SevenNet-0 (machine-learned potential) gives Co2AgAl3 [Cm, no. 8] (P = 4.5 GPa) a volume of 13.2 Å³ per atom.

PET-OMAD-S+D3(BJ) (machine-learned potential) gives In6AlBN2P6 [Imm2] (+2.25% uniaxial strain along [010]) a volume of 19.8 Å³ per atom.

PBE predicts that ordered Sn0.1Ge0.7Si0.2 [R3m, no. 160] (+0.75% (0001) biaxial strain) (remark: doubtful) has a density of states within about 0.2 eV of the Fermi level of 0.040 states/eV per atom.

PBEsol gives K4ZnP2 [C2221] (+4.5% biaxial strain in the (001) plane, other dimensions held) a mean electron mass of 0.24 electron masses.

In experiments on ZnTe (P63mc), the band gap is 2.3 eV (nanostructure, micro-photoluminescence of single nanowires at room temperature). HSE06@PBE gives wurtzite ZnTe [P63mc] a calculated band gap of 2.25 eV.

PBEsol predicts that In3GaAl2N6 [Cm] (+2.4% biaxial strain in the (001) plane) has a hole mass (harmonic mean over directions) of 0.356 m_e, an energy relative to the unstrained cell of 11.82 meV/atom and a mean in-plane stress, positive in tension of 6.022 GPa.

LDA gives MoSeTe [P-6m2, no. 187] an energy of formation of -0.45 eV per atom.

PET-OMAD-S (machine-learned potential) gives Al7As3Sb4 [Cm, no. 8] a shear modulus (Hill average) of 30.95 GPa, a Young's modulus (Hill average) of 78.40 GPa, a Poisson's ratio (Hill average) of 0.267, a Vickers hardness (empirical estimate) of 4.673 GPa, a longitudinal speed of sound in a polycrystal of 4.891 km/s and a transverse speed of sound in a polycrystal of 2.758 km/s.

rev-vdW-DF2 predicts that ordered Sn0.5Ge0.5N [P-6m2, no. 187] (constrained to the ZnGeN2 lattice) has a density of states within about 0.2 eV of the Fermi level of 0.465 states/eV per atom.

Experimentally, ZnTiO3 (R-3) has a band gap of 3.1 eV. PBE gives ZnTiO3 [Pna2_1, no. 33] a calculated band gap of 2.84 eV.

HSE06 gives Pb4SSe2Te [Pmm2, no. 25] (P = 1.5 GPa) a calculated band gap of 0.35 eV.

PBEsol predicts that B4N3As [P3m1, no. 156] has an energy of formation of -0.44 eV per atom.

SCAN predicts that Hf2WTiO8 [Cmm2, no. 35] ([001] axis strained uniaxially by -3.6%) has a net moment of 0.06 μB per atom.

PET-OMat-S+D3(BJ) (machine-learned potential) gives LiBi8InTe14 [P2/m] a shear modulus (Hill average) of 19.13 GPa, a Young's modulus (Hill average) of 49.74 GPa and a Poisson's ratio (Hill average) of 0.300.

r2SCAN+D3(BJ) predicts that In2Ga2P3As [Pm, no. 6] (remark: doubtful: it includes the strain energy of another functional's geometry) has an energy of formation of -0.38 eV per atom.

PET-MAD-S 1.6+D3(BJ) (machine-learned potential) gives Zr4CAs4 [I4/mmm, no. 139] (P = 2 GPa) a volume of 25.3 Å³ per atom.

rev-vdW-DF2 predicts that ordered W0.5Mo0.5Te2 [P-6m2, no. 187] (-1% (0001) biaxial strain) has a volume of 25.0 Å³ per atom.

Experimentally, Ti (P63/mmc) has a density of 4.5 g/cm³ (wire) and a = 2.951, c = 4.683 Å (polycrystal, X-ray diffraction). PBE gives alpha-Ti [P63/mmc] a density of 4.595 g/cm³, a mean distance to the nearest neighbour of 2.874 Å, a lattice constant a of 2.933 Å, a lattice constant c of 4.645 Å and a mean distance from the Ti site to its 12 nearest neighbours of 2.903 Å.

PBEsol predicts that Tl2Cu2SnS4 [Ibam, no. 72] has an energy of formation of -0.32 eV per atom.

PBEsol predicts that CuCo2S4 [Fd-3m, no. 227] (P = 5 GPa) has a density of states within about 0.4 eV of the Fermi level of 0.437 states/eV per atom.

optB88-vdW gives PtNiSi2 [Pmn2_1, no. 31] ([010] axis strained uniaxially by -1.5%) a density of states within about 0.2 eV of the Fermi level of 0.275 states/eV per atom.

PBE+D3(BJ) predicts that TiBiO3 [R-3] has a lowest optical phonon at the zone centre (negative if imaginary) of 83.33 cm⁻¹.

HSE06@PBE predicts that MgCdZn2Se4 [Pm, no. 6] (+1.6% (001) biaxial strain) has a calculated smallest direct gap of 1.890 eV.

rev-vdW-DF2 predicts that Ge2Bi2Te5 [R3m, no. 160] (+2.25% (0001) biaxial strain) has a strain normal to the (0001) plane of -1.875 %.

When unstrained K2SeBr6 (Fm-3m) is measured, the volume is 30.91 Å³/atom (diffraction). PBE gives K2SeBr6 [Fm-3m, no. 225] ([111] axis strained uniaxially by -1%) a volume of 33.6 Å³ per atom.

PBE predicts that SrPbTi2O6 [I4mm, no. 107] (-2.25% strain along [001], no Poisson relaxation) has a calculated smallest direct gap of 2.005 eV.

r2SCAN predicts that NaLiY2Se4 [Cm] (on the lattice of NaLiY2S4) has a calculated band gap of 1.37 eV.

r2SCAN gives ZrAs [F-43m, no. 216] a density of states within about 0.2 eV of the Fermi level of 0.585 states/eV per atom and a mean Fermi velocity of 4.955 10⁵ m/s.

When CO2 (solid, Pa-3) is measured, the density is 1530 kg/m³ (194 K). PBEsol gives CO2 [Pccn] a density of 3.037 g/cm³, a mean distance to the nearest neighbour of 1.365 Å, a lattice constant a of 3.876 Å, a lattice constant b of 6.863 Å, a lattice constant c of 7.237 Å and a mean distance from the C site to its 4 nearest neighbours of 1.386 Å.

PET-OMat-S (machine-learned potential) gives MoNbN2 [P4/mmm, no. 123] a volume of 10.6 Å³ per atom.

r2SCAN gives Zr3Bi [P6_3/mmc, no. 194] a volume of 23.0 Å³ per atom.

PBEsol predicts that ordered Hf0.5Ti0.5O2 [Pmma, no. 51] (Pmma chemical order, 0% hetero-pairs) has a volume of 18.5 Å³ per atom.